First-principles data

1. rutile TiO2 in P42/mnm, (001) surface, 14.6 Å film: DFT-LDA E_vac − E_VBM 6.31 eV [lab value: ionisation energy 7.36 eV (single crystal, (001) face, photoelectron spectroscopy)]